First-principles data

crystal; symmetry; method; remark; formation enthalpy [eV/atom]; observed
rhombohedral Al4RhIr2Ca; R-3m, No. 166; HSE06; doubtful: it includes the strain energy of another functional's geometry; -0.96; -
hexagonal ZrO; P-62m; r²SCAN; -; -2.91; -
monoclinic BiSbSeTe2; Cm, No. 8; rev-vdW-DF2; -; -0.21; -
tetragonal AgCs5Br4; I4/mmm, No. 139; PET-OMat-S (machine-learned potential); -; -1.52; -
rhombohedral Ir4As4TeSe3; R3, No. 146; r²SCAN; -; -0.58; -
orthorhombic CuLaO3; Ama2, No. 40; HSE06; -; -2.04; -
monoclinic Ni2BaP3; P21/c, No. 14; r²SCAN; doubtful: it includes the strain energy of another functional's geometry; -0.78; -
rhombohedral NbKO3; R-3, No. 148; MACE-MPA-0 (machine-learned potential); -; -2.60; NbKO3 (orthorhombic perovskite, Amm2): formation enthalpy -1336 kJ/mol (powder, 298 K, oxide melt solution calorimetry with thermochemical cycle)